Calculated properties

Compound, Symmetry, Case, Method, Remark, Result, observed
beta-GaSe, P63/mmc, under -0.8% of biaxial strain in the (0001) plane, PBE+D3(BJ), -, theoretical largest spacing between adjacent energy levels near the Fermi level 1.102 eV; theoretical HOMO-LUMO gap 1.102 eV, "unstrained GaSe (P63/mmc): band gap 1.98 eV (295 K, optical absorption)"
FeNiB₂, "Amm2, No. 38", "neutral vacancy on the Fe sublattice (V_Fe), relative to the pure elements, supercell of 24 atoms", r²SCAN, doubtful: it includes the strain energy of another functional's geometry, E_f 1.4 eV, -
ordered ZnS₀.₅Se₀.₅, "P3m1, No. 156", "neutral Zn self-interstitial (Znᵢ), cell size N_atoms = 36", HSE06@PBE, -, theoretical largest spacing between adjacent energy levels near the Fermi level 1.471 eV; theoretical HOMO-LUMO gap 0.968 eV, -
Al2PAs, R3m, "Ge substituting for P, under +1.2% of biaxial strain in the (0001) plane ({111} on the underlying cubic axes), 1 in 7", GGA-PBE, "doubtful: the moment doesn't fit the electron count, so bands are partly filled on this k-mesh", net μ_spin per cell 0.791 μB; largest local magnetic moment (spin contribution) 0.068 μB, -
Sc2GaAlO6, R3, "Si substituting for Ga, 1 in 4", GGA-PBEsol, -, energy of substitution 0.2 eV, -
TiCoNi₂Al₂ (010) surface, "Amm2, No. 38", 8.1-Å-thick slab, r²SCAN, -, average nearest-neighbor distance 2.357 Å; vertical distance between the film's topmost and bottommost nuclei 6.303 Å; closest atom–atom distance 2.260 Å, -
Ga₂BP₃, "Cc, No. 9", "neutral B-on-Ga antisite defect (B_Ga) (site 1 of 2), cell size N_atoms = 36", PBE+D3(BJ), -, theoretical largest spacing between adjacent energy levels near the Fermi level 1.055 eV; theoretical HOMO-LUMO gap 1.055 eV, -
CSi3, P3m1, -, GGA-PBEsol, -, cell volume per atom 14 Å^3/atom, -
zinc-blende InP, F-43m, "neutral In vacancy, 32-atom cell, P-rich", SevenNet-l3i5+D3(BJ) (machine-learned potential), -, E_f 2.6 eV, -
Si₅C₃Ge₂ (100) surface, "C2, No. 5", 15.3-Å-thick slab, HSE, "doubtful: the cells may differ in a second way, such as a distortion that only some of them made, so their differences needn't come from the stated change", valence band maximum below the vacuum level 5.0 eV, -
Y₂CdZrO₆, "P2₁/c, No. 14", -, MACE-MPA-0 (machine-learned potential), -, Hill shear modulus 48.89 GPa; modulus of elasticity (Hill average) 127.9 GPa, -
fluorite CdF₂ (111) surface, -, 9.5-Å-thick slab, GGA-PBE, -, average nearest-neighbor distance 2.374 Å; vertical distance between the film's topmost and bottommost nuclei 7.933 Å; closest atom–atom distance 2.373 Å, -